| crystal | symmetry | theory | atomic volume [Å^3/atom] | observed |
|---|---|---|---|---|
| Cu2MgSiSe2S2 | C2 | HSE06 | 20 | - |
| YMgCo₂Ni₂ | Imm2 | r2SCAN+rVV10 | 14 | - |
| Mn₂Al | I4/mmm | r2SCAN+rVV10 | 13 | - |
| BaSr₂Al₅ | P6₃/mmc | r2SCAN | 27 | - |
| TbThC | R3m | r2SCAN+D4 | 24 | - |
| hexagonal Ge₂Sb₂Te₅ | P3̄m1 | vdW-DF-cx | 29 | - |
| Ba₂SrUO₆ | R3̄ | r2SCAN | 17 | - |
| NiAs-type RhBi | P63/mmc | r2SCAN+rVV10 | 21 | volume 20.55 Å³/atom (diffraction) |
| Ba₈Sr₇Bi₈ZnIn₈O₄₈ | P1 | B3LYP | 15 | - |
| DyAgSi | P6̄2m | r2SCAN | 20 | - |
| Cs2SiP2 | Ibam | r2SCAN | 33 | volume 32.66 Å³/atom (diffraction) |
| MgSnTeO₆ | P3̄1c | r2SCAN | 12 | - |